Simulation summary

zirconium monogermanide (ZrGe) (P63/mmc) | HISS+SOC | theoretical band gap: 0.0 eV; vs experiment: ZrGe (Pnma): band gap = 0 eV (metallic, no gap)
TaHf2Se3Te3 (P3m1), (0001) in-plane biaxial strain of -4.5%, no out-of-plane cell relaxation | r2SCAN+D3(BJ) (remark: without LO-TO splitting) | highest zone-center phonon: 252 cm⁻¹
zinc tin diarsenide (ZnSnAs2) (P-4m2) | r2SCAN meta-GGA | energy relative to the I-42d structure: 4.68 meV/atom
Mo2TaHf (P4/mmm) | OFR2 | volume: 17 Å³ per atom
In3Pd3Pt3ScZr2 (Imm2) | DFT (PBEsol) | density of states within about 0.4 eV of the Fermi level: 0.547 states/eV per atom | highest zone-centre vibration of the computed cell: 218.1 cm⁻¹
V2Ti (Cmmm) | DFT (PBEsol) | volume: 14 Å³ per atom
lithium hydroselenide (LiHSe) (Amm2) | rev-vdW-DF2 (remark: doubtful) | lattice constant c: 7.249 Å
NbAlMg2O6 (Fm-3m) | HSE06 hybrid DFT | theoretical band gap: 3.2 eV
PbMg2GeP2As2 (C2) | HSE06 hybrid DFT (remark: doubtful: it includes the strain energy of another functional's geometry) | energy of mixing from MgGePAs and MgPbPAs in the I212121 structure: 3.703 meV/atom
ZnInTlMgF6 (F-43m) | HISS+SOC | theoretical band gap: 4.1 eV
InGa4P5 (I-4m2) | GW (G0W0@HSE06) | theoretical band gap: 2.2 eV
GaZn2BaSi (I4mm) | TM (remark: doubtful: the cell isn't fully relaxed) | formation energy: -0.3 eV per atom
ordered Ga0.75Al0.25P0.5Sb0.5 (Cmm2) | DFT (PBEsol) | formation energy: -0.2 eV per atom
PtCo2Ti (P4/mmm), (001) in-plane biaxial strain of -2.25%, no out-of-plane cell relaxation | r2SCAN+rVV10 (remark: doubtful) | density of states within about 0.2 eV of the Fermi level: 0.516 states/eV per atom | mean Fermi velocity: 3.161 10⁵ m/s | spin polarisation near the Fermi level: -89.49 % | largest spin moment on one atom: 1.341 μB | energy relative to the unstrained cell: 22.32 meV/atom | mean in-plane stress, positive in tension: -13.23 GPa
CuSbSn (F-43m) | PET-OMAD-S (machine-learned potential) (remark: without LO-TO splitting) | highest zone-center phonon: 112 cm⁻¹
Al2PtMo5 (P-4m2) | SevenNet-0 (machine-learned potential) | bulk modulus: 253 GPa
Y3ZnN (Pmmm) | HSE06 hybrid DFT | elastic Debye temperature: 262.6 K
SrYPt2Ga2 (P-3m1) | DFT (PBEsol) | bulk modulus: 82 GPa
tetragonal platinous sulfide, [001]–[100] shear strain: +1.5% | r2SCAN meta-GGA | energy relative to the unstrained cell: 0.378 meV/atom | shear stress: 0.431 GPa
Ti6C (Cmmm) | revTPSS | formation energy: -0.2 eV per atom
Au4Ti (I4/m), under uniaxial strain of +0.75% in the [100] direction | DFT (PBEsol) | theoretical band gap: 0.0 eV
Cu3C (P6322) | DFT-LDA | density of states within about 0.2 eV of the Fermi level: 0.655 states/eV per atom
NaLi2AgI4 (I-42m) | DFT (PBEsol) | electron effective mass: 0.31 electron masses
iron platinum (FePt) (P4/mmm), in the TaPt lattice | r2SCAN meta-GGA | magnetic moment: 1.8 μB per atom; vs experiment: unstrained FePt (P4/mmm): net moment = 1.7 μB/atom
Cu5Si (R32) | AM05 | density of states within about 0.2 eV of the Fermi level: 0.285 states/eV per atom
InGaAlVAs4 (Pm), +1.6% uniaxial strain along [100] | DFT (PBEsol) (remark: without LO-TO splitting) | highest zone-center phonon: 341 cm⁻¹
Ga2Ni3Mn (P-3m1), -0.75% equibiaxial strain in (0001) | r2SCAN meta-GGA | volume: 12 Å³ per atom
Pt2HfO6 (P-31m) | MACE-MPA-0+D3(BJ) (machine-learned potential) | lowest optical phonon at the zone centre (negative if imaginary): 141.5 cm⁻¹
ZnRbCsS (F-43m) | r2SCAN meta-GGA | electron effective mass: 0.38 electron masses
Al3Mn4Si (P4/mmm), +0.75% equibiaxial strain in (001) | MACE-MPA-0 (machine-learned potential) (remark: doubtful: it relaxed to a cell whose proportions differ from the given one's by over 8%) | volume: 13 Å³ per atom
AuCaF5 (P-1) | vdW-DF-cx (remark: doubtful: it includes the strain energy of another functional's geometry) | formation energy: -2.3 eV per atom
ordered ScTa0.5Nb0.5Ge (P-4m2) | HSE06 hybrid DFT | density of states within about 0.2 eV of the Fermi level: 0.788 states/eV per atom